Cd2 Cu4 Hf1 S8 Sn1 (space group Amm2), uniaxial [100] strain of +0.8% by PBEsol -> volume per atom 21 Å^3/atom
As1 Ge1 Ni1 Zr1 (space group P4/nmm), P = 4 GPa by PBEsol -> volume per atom 15 Å^3/atom
hexagonal GaTe by rev-vdW-DF2 -> volume per atom 31 Å^3/atom; vs observed: GaTe (C2/m): volume = 29.94 Å³/atom (diffraction)
Ag5 Au3 (space group P4/mmm) by EAM (force field) -> volume per atom 17 Å^3/atom
O1 Sn1 Ti3 (space group Pm-3m) by PBEsol -> volume per atom 14 Å^3/atom
Fe1 Ir1 O4 (space group I4_1md) by PBEsol -> volume per atom 10 Å^3/atom
ZrTi2Pd5 (space group P4mm) by PBEsol -> volume per atom 16 Å^3/atom
P2SSe2 (space group C2/m), at 0.5 GPa by r2SCAN+D3(BJ) -> volume per atom 21 Å^3/atom